Calculations on AgInO in Cmme, No. 67 with DFT (PBE) yield an E$_{form}$ of -0.3 eV per atom. Calculations on ZrAl$_2$PbO$_6$ in P4/mmm, No. 123 with MACE-MPA-0+D3(BJ) (machine-learned potential) yield an E$_{form}$ of -2.7 eV per atom. With DFT (PBE), we obtain for InSc$_2$BN$_4$ in P3m1, No. 156 an E$_{form}$ of -0.7 eV per atom. Calculations on MnB$_4$ in Pnnm, No. 58 (ferromagnetic) with DFT (PBE) yield an E$_{form}$ of -0.3 eV per atom. Calculations on Cd6STe5 in P-4m2 with DFT (PBEsol) yield an E$_{form}$ of -0.4 eV per atom. Calculations on Fe$_4$ErSrO$_7$ in C2, No. 5 with PBE+U yield an E$_{form}$ of -2.2 eV per atom. With PBEsol+D3, we obtain for In2GaP3 in I-4m2 (remark: doubtful: it includes the strain energy of another functional's geometry) an E$_{form}$ of -0.3 eV per atom. With r2SCAN meta-GGA, we obtain for Co4SiGe3 in Pm an E$_{form}$ of -0.2 eV per atom. With DFT (PBEsol), we obtain for CSi$_2$O$_6$ in C222, No. 21 an E$_{form}$ of -2.1 eV per atom. Calculations on HfZrTi2Si4 in Pmmm with PET-OMAD-S (machine-learned potential) yield an E$_{form}$ of -0.6 eV per atom. Calculations on Pt$_3$YB in R$\bar{3}$m, No. 166 with DFT-LDA yield an E$_{form}$ of -0.8 eV per atom. Calculations on Nb$_4$Ta$_3$ZrN$_8$ in P3m1, No. 156 with WC (remark: doubtful: it includes the strain energy of another functional's geometry) yield an E$_{form}$ of -1.6 eV per atom. Calculations on TiSiO$_4$ in P$\bar{3}$m1, No. 164 with MACE-MPA-0 (machine-learned potential) yield an E$_{form}$ of -3.0 eV per atom. Calculations on AlGa$_5$NSb$_5$ in Cm, No. 8 with LAK (remark: doubtful: it includes the strain energy of another functional's geometry) yield an E$_{form}$ of -0.1 eV per atom. Calculations on BaSr2Nb3O9 in P4/mmm with DFT (PBEsol) yield an E$_{form}$ of -3.0 eV per atom. Calculations on FeCrSiGe in P21 with WC (remark: doubtful: it includes the strain energy of another functional's geometry) yield an E$_{form}$ of -0.3 eV per atom. With PBE+D3(BJ), we obtain for In$_4$Se$_3$S in R3m, No. 160 an E$_{form}$ of -0.5 eV per atom. Calculations on InB3N4 in C2/m with DFT-LDA yield an E$_{form}$ of -1.0 eV per atom. With SCAN, we obtain for PtCo3SiGe3 in Pm (remark: doubtful: it includes the strain energy of another functional's geometry) an E$_{form}$ of -0.4 eV per atom. Calculations on monoclinic Ga4TeSeS2 in #6 with rSCAN (remark: doubtful: it includes the strain energy of another functional's geometry) yield an E$_{form}$ of -0.6 eV per atom. Calculations on ZrSrO$_3$ in P4/mbm, No. 127 with MACE-MPA-0 (machine-learned potential) yield an E$_{form}$ of -3.4 eV per atom. When ZrSrO3 (orthorhombic perovskite, Pnma) is measured, the formation enthalpy is -1768 kJ/mol (powder, 298.15 K, emf third-law analysis combined with binary oxide data). Calculations on VFeO$_4$ in Immm, No. 71 with DFT (PBEsol) (remark: doubtful: it includes the strain energy of another functional's geometry) yield an E$_{form}$ of -1.9 eV per atom. In experiments on VFeO4 (P-1), the formation enthalpy is -277.72 kcal/mol (298 K). Calculations on Nb$_2$TiHf$_2$N$_5$ in Immm, No. 71 with DFT (PBEsol) yield an E$_{form}$ of -1.7 eV per atom. Calculations on rhombohedral AsBrHg2 in R-3m with PBE+D3(BJ) yield an E$_{form}$ of -0.1 eV per atom.